{"compound": "TiVO4 (titanium vanadium oxide)", "space_group": "I-4m2", "method": "PBEsol", "mean density of states in a window of roughly ±0.4 eV centred on EF [states/eV per atom]": 0.444, "spin polarisation near the Fermi level [%]": 84.97, "largest on-site spin moment [Bohr magnetons]": 0.735}
{"compound": "PbGe3STe3", "space_group": "Pm", "method": "LDA (VWN)", "mh* (harmonic average over directions) [m0]": 0.847}
{"compound": "A-type gadolinium sesquioxide", "system": "(0001)-oriented surface, 11.5 Å film", "method": "PBEsol", "largest on-site spin moment [Bohr magnetons]": 6.878}
{"compound": "elemental rhodium (Rh)", "system": "(111)-oriented surface, 8.7 Å film", "experiment": "work function 5.46 eV (single crystal, (111) face, recommended value from a review of measurements)", "method": "PBE", "work function φ [eV]": 5.1}
{"compound": "Hf2TiSe6 (hafnium titanium selenide)", "space_group": "C2/m", "system": "2D sheet, 2 layers", "method": "rev-vdW-DF2", "mean density of states in a window of roughly ±0.2 eV centred on EF [states/eV per atom]": 0.160}
{"compound": "ScAl2P3 (scandium aluminum phosphide)", "space_group": "P-6m2", "method": "PBE", "remark": "doubtful: the average over energy may be far from the value at the Fermi level itself, and can even change the other way", "mean density of states in a window of roughly ±0.4 eV centred on EF [states/eV per atom]": 0.233}
{"compound": "ordered Ba0.5Sr0.5TiO3", "space_group": "Cm", "system": "neutral point defect V_Ti (site 2 of 2), 30-atom cell", "method": "PBEsol", "cell spin magnetic moment [Bohr magnetons]": 4, "largest on-site spin moment [Bohr magnetons]": 0.580}
{"compound": "Nb4CrN5 (niobium chromium nitride)", "space_group": "I4/mmm", "system": "(110)-oriented surface, 8.6 Å film", "method": "PBEsol", "remark": "not the ground state; doubtful", "mean density of states in a window of roughly ±0.2 eV centred on EF [states/eV per atom]": 0.470, "largest on-site spin moment [Bohr magnetons]": 2.151}
{"compound": "ordered LiMgAs0.25P0.75", "space_group": "P-43m", "method": "PBEsol+D3(BJ)", "average electron effective mass [m0]": 0.30}
{"compound": "4H-germanium", "system": "(0001)-oriented surface, 6.6 Å film, hydrogen-capped", "method": "PBEsol", "centre-to-centre vertical distance between the film's highest and lowest atoms other than hydrogen [angstrom]": 4.003, "shortest distance between non-H atoms [angstrom]": 2.442}
{"compound": "ordered Hf0.5Ti0.5Si0.5Ge0.5O4", "space_group": "I-4m2", "method": "MACE-MPA-0 (machine-learned potential)", "elastic stiffness c44 [GPa]": 70.82, "frequency of the highest optical mode at Γ in the computed cell [1/cm]": 984.3, "mixing energy relative to HfTiSi2O8 and HfTiGe2O8 in the I-4m2 structure [meV/atom]": -3.947, "isotropic Poisson ratio (VRH)": 0.347, "polycrystalline longitudinal sound velocity [km/s]": 7.217, "polycrystalline shear wave velocity [km/s]": 3.492}
{"compound": "ordered Hf0.25Ti0.75", "space_group": "P6_3/mmc", "system": "(0001)-oriented surface, 4.7 Å film", "method": "r2SCAN", "E_surf [J/m²]": 1.9}
{"compound": "Pt2Si", "space_group": "I4/mmm", "system": "Ni substituting for Pt, 1 in 16", "method": "PET-OMat-S (machine-learned potential)", "substitutional energy [eV]": 0.5}
{"compound": "α-stannous sulfide", "system": "2D sheet, 2 layers", "experiment": "SnS (Pnma): ionisation energy 4.71 eV (single crystal, 300 K, XPS)", "method": "vdW-DF-cx", "IP [eV]": 4.4}
{"compound": "YSc5N6 (yttrium scandium nitride)", "space_group": "C2/m", "system": "neutral point defect V_N (next to 5 Sc and 1 Y), 36-atom cell", "method": "r2SCAN", "average nearest-neighbor outward relaxation at the defect site [angstrom]": 0.080, "maximum host-atom displacement [angstrom]": 0.101}
{"compound": "CuZnS2", "space_group": "P3m1", "system": "(11-20) surface, 3.8 Å film", "method": "PET-MAD-S 1.6 (machine-learned potential)", "E_surf [J/m²]": 0.5}